compound  space group  system  method  remark  result  measured
rock salt ScN  #225  -  PET-MAD-S 1.6 (machine-learned potential)  without LO-TO splitting  highest optical phonon frequency at Γ 364 cm^-1  ScN (Fm-3m): highest zone-centre phonon = 340.7 cm⁻¹ (film, spectroscopic ellipsometry)
tetragonal Cs3ZnCl5  #140  [110] axis strained uniaxially by +1.5%  DFT-PBE  -  calculated bandgap energy 4.47 eV  -
hexagonal WMoCo6  #187  -  EAM (force field)  -  lowest zone-centre optic mode frequency (negative when imaginary) -89.96 cm^-1  -
hexagonal CsK2Co2F9  #194  -  DFT-r2SCAN  -  calculated band gap on the k-point mesh, which may exceed the true gap (0 if below 0.1 eV) 0.77 eV  -
monoclinic ZrSi5N8  #6  -  GFN1-xTB (tight binding)  -  K_0 153 GPa  -
tetragonal HfGeSi4N8  #82  [001] axis strained uniaxially by +1%  HSE06@PBE  -  calculated E_g (direct) 3.910 eV  -
tetragonal CoNiAl2  #123  external pressure of 16 GPa  DFT-r2SCAN  -  lowest zone-centre optic mode frequency (negative when imaginary) 219.4 cm^-1  -
zinc blende GaAs  -  -  PET-OMat-S (machine-learned potential)  without LO-TO splitting  highest optical phonon frequency at Γ 252 cm^-1  highest zone-centre phonon = 268.2 cm⁻¹ (far-infrared ellipsometry)